Simulation summary

LDA gives Ag2KPS4 [I-42m] a formation energy of -0.51 eV per atom.
optB86b-vdW predicts that GdRu2 [P6_3/mmc] has a volume of 17.7 Å³ per atom.
vdW-DF-cx gives Na2Mg(CO3)2 [R-3] an isotropic shear modulus of 37.6 GPa, an isotropic Young's modulus of 95.4 GPa, an isotropic Poisson's ratio of 0.268, an elastic constant C11 of 172 GPa, an elastic constant C12 of 44.9 GPa and an elastic constant C13 of 29.2 GPa.
GGA-PBEsol gives tetragonal zinc fluoride a lattice constant a of 4.720 Å and a lattice constant c of 3.130 Å. In the lab, it shows a = 4.704, c = 3.134 Å (rutile, diffraction).
r2SCAN+rVV10 gives rutile cobalt(II) fluoride a formation energy of -2.26 eV per atom. As measured, CoF2 (P42/mnm) has a formation enthalpy of -2.3 eV/atom (single crystal, 298 K).
GGA-PBEsol predicts that antifluorite potassium oxide has a volume of 21.2 Å³ per atom. Experimentally, K2O (Fm-3m) has a volume of 22.22 Å³/atom (diffraction).
HSE06+D3 predicts that B8Cd12Ge17O58 [P-4] has a lattice constant a of 14.871 Å and a lattice constant c of 4.680 Å. Experimentally, it has a = 14.928, c = 4.697 Å (293 K, diffraction).
r²SCAN predicts that BaMnO3 [P63mc] (remark: without LO-TO splitting) has a highest zone-center phonon of 676 cm⁻¹. Experimentally, it has a highest zone-centre phonon of 660 cm⁻¹ (single crystal, 295 K, Raman).
revPBE+D3 gives BaFe2Se3 [Pnma] (remark: in its own antiferromagnetic order) a magnetic moment of 0.00 μB per atom.
PBE+D3 gives Li2SO4·H2O [P2_1] a volume of 10.2 Å³ per atom. In the lab, Li2SO4·H2O (P21) shows a volume of 10.33 Å³/atom (diffraction).
MS2 predicts that rock-salt BaO [Fm-3m] has a volume of 21.1 Å³ per atom.
mTASK gives defect chalcopyrite zinc thiogallate (using the r²SCAN-relaxed structure) a computed least direct gap of 4.13 eV.
BLYP gives rock-salt potassium bromide an electronic permittivity of 2.43. In the lab, KBr (Fm-3m) shows an electronic permittivity of 2.34.
evGW0 predicts that rock-salt NaBr [Fm-3m] (on the r2SCAN+rVV10 structure) has a computed band gap of 7.63 eV. As measured, NaBr (Fm-3m) has a band gap of 7.1 eV.
r2SCAN+U, Reuss's bound at 300 K predicts that europium manganite (EuMnO3) [Pnma] has a bulk modulus of 167 GPa. Experiment gives it a bulk modulus of 170 GPa (orthorhombic perovskite, 300 K, synchrotron powder XRD in diamond anvil cell).
RPBE gives LaNi [Cmcm] a formation energy of -0.33 eV per atom. Experiment gives it a formation enthalpy of -49.6 kJ/mol (CrB type).